At the DFT-PBEsol level, VHfCN in No. 160 (biaxially strained by -1.5% in the (0001) plane) shows a strain component in the direction normal to (0001) of 1.000 %.
According to DFT-PBE, Ni$_{3}$HgC in No. 221 has a length of lattice vector a of 3.880 Å, a ρ$_{calc}$ of 11.05 g cm⁻³ and a mean NN distance of 2.101 Å.
At the hybrid DFT (HSE06) level, an isolated sheet of ordered WSe$_{1.5}$Te$_{0.5}$ (in-plane strain: +1%, biaxial) shows a computed E$_{gap}$ of 1.78 eV.
At the DFT-PBE level, SnCuPF in No. 123 shows a volume of 17.8 Å³ per atom.
According to DFT-PBEsol, CoNiCu in No. 5 has a volume of 10.7 Å³ per atom.
According to PET-MAD-S 1.6 (machine-learned potential), WRu3O8 in P2/m (+1.5% biaxial strain in the (001) plane) has a volume of 10.8 Å³ per atom.
At the PW91 level, TiTaNb$_{5}$N$_{7}$ in No. 107 (under 4 GPa pressure) shows a volume of 10.6 Å³ per atom.
Experimentally, unstrained Ge3N4 (P63/m) has a = 8.032 Å (powder diffraction). Experimentally, unstrained Ge3N4 (phase not stated) has a density of 5.2 g/cm³. According to DFT-PBE, beta-Ge$_{3}$N$_{4}$ in No. 176 (under uniaxial strain of +1.6% in the [0001] direction) has a length of lattice vector a of 8.097 Å, a c of 3.161 Å, a ρ$_{calc}$ of 5.069 g cm⁻³, a mean NN distance of 1.855 Å, a shortest Ge–neighbor distance in the first coordination shell of 1.850 Å and a maximum first-shell bond length around germanium of 1.867 Å.
At the DFT-PBEsol level, CuCd in No. 221 (remark: without LO-TO splitting) shows a top zone-centre optical mode of 169 cm^-1.
According to WC, an isolated sheet of WSSe has a hole conductivity effective mass (directional harmonic mean) of 0.414 mₑ.
According to GFN1-xTB (tight binding), ordered Ga$_{0.5}$Al$_{0.5}$P in No. 160 (R3m configuration, 12% heteroatomic pairs) has an E − E(R3m order, 25% unlike pairs) of 9.655 meV atom⁻¹.
At the PET-OMat-S (machine-learned potential) level, MnCoNi$_{6}$ in No. 123 (biaxially strained by +1.6% in the (001) plane) shows a strain energy of 3.722 meV atom⁻¹ and an average in-plane stress (tensile positive) of 3.259 GPa.
According to DFT (LDA), B20 RuGe in No. 198 has a volume of 13.9 Å³ per atom.
According to SevenNet-0 (machine-learned potential), RuAl2 in I4/mmm has a lowest ω$_{opt}$(Γ) (< 0 if imaginary) of 152.9 cm^-1.
At the DFT-PBE level, ordered MgS$_{0.5}$Se$_{0.5}$ in No. 115 shows a volume of 25.5 Å³ per atom.
At the PBE+D3(BJ) level, NaCsGeH$_{6}$ in No. 216 shows a computed E$_{gap}$ of 0.86 eV.